formula  symmetry  case  method  result  measured
tetragonal Co3Cu3Cd2N2  P-4m2, No. 115  +2.4% (001) biaxial strain, out-of-plane dimension fixed  PBEsol  near-Fermi-level density of states (DOS, window half-width ≈ 0.2 eV) 0.449 states/eV per atom; spin polarization near the Fermi level -30.12 %; largest local magnetic moment (spin contribution) 0.931 Bohr magnetons; E_strain 16.63 meV atom⁻¹; mean in-plane stress (negative in compression) 9.100 GPa  -
CdSn2ZnO4  Pmm2  -  r2SCAN+D3(BJ)  near-Fermi-level density of states (DOS, window half-width ≈ 0.2 eV) 0.104 states/eV per atom  -
hexagonal BaVSe3  -  (0001) biaxial strain, ε = +2%  r2SCAN  near-Fermi-level density of states (DOS, window half-width ≈ 0.2 eV) 0.544 states/eV per atom; spin polarization near the Fermi level 89.36 %; largest local magnetic moment (spin contribution) 1.556 Bohr magnetons  -
cubic SrRuO3  Pm-3m  -  PBE  near-Fermi-level density of states (DOS, window half-width ≈ 0.2 eV) 0.543 states/eV per atom; spin polarization near the Fermi level 4.91 %; largest local magnetic moment (spin contribution) 0.916 Bohr magnetons  SrRuO3 (Pnma): ordered moment 1.4 μB (for Ru, neutron powder diffraction)
orthorhombic PdNiSi2  Pmn2_1, No. 31  uniaxial strain ∥ [001]: -0.5%  r2SCAN  near-Fermi-level density of states (DOS, window half-width ≈ 0.2 eV) 0.270 states/eV per atom  -
monoclinic Hf4PtSi3  Pm, No. 6  -  PBE  near-Fermi-level density of states (DOS, window half-width ≈ 0.2 eV) 0.583 states/eV per atom  -
orthorhombic HfTa2W2C5  Imm2, No. 44  uniaxial strain ∥ [010]: +1.2%  r2SCAN  near-Fermi-level density of states (DOS, window half-width ≈ 0.2 eV) 0.390 states/eV per atom; E_strain 2.737 meV atom⁻¹; uniaxial stress (+ tensile, − compressive) 6.692 GPa  -
orthorhombic WMoRu2Co4  Amm2, No. 38  +3% (001) biaxial strain, out-of-plane dimension fixed  PBEsol  near-Fermi-level density of states (DOS, window half-width ≈ 0.2 eV) 0.900 states/eV per atom; E_strain 46.40 meV atom⁻¹; mean in-plane stress (negative in compression) 19.28 GPa  -